DFT results

According to r2SCAN+SOC, Ca2Tl3Al (Cm) has a formation energy per atom of -0.4 eV atom⁻¹. According to HSEsol, monoclinic Sn$_{5}$GeSi$_{4}$C$_{2}$ (Cm, monoclinic) (+2% biaxial strain in the (001) plane) has a volume per atom of 22 Å^3/atom. According to HSEsol, lonsdaleite Si has a calculated band-gap energy of 0.9 eV. In experiments on it, the band gap is 1.2 eV (4-layer polytype, optical transmission). At the DFT-PBEsol level, monoclinic Gd$_{4}$O$_{4}$SeS (C2/m, monoclinic) shows a Poisson's ratio (Voigt–Reuss–Hill average) of 0.274, a v$_{L}$ (polycrystal) of 5.075 km s⁻¹, a v$_{t}$ (polycrystal) of 2.831 km s⁻¹ and a Debye characteristic temperature from elastic data of 364.4 K.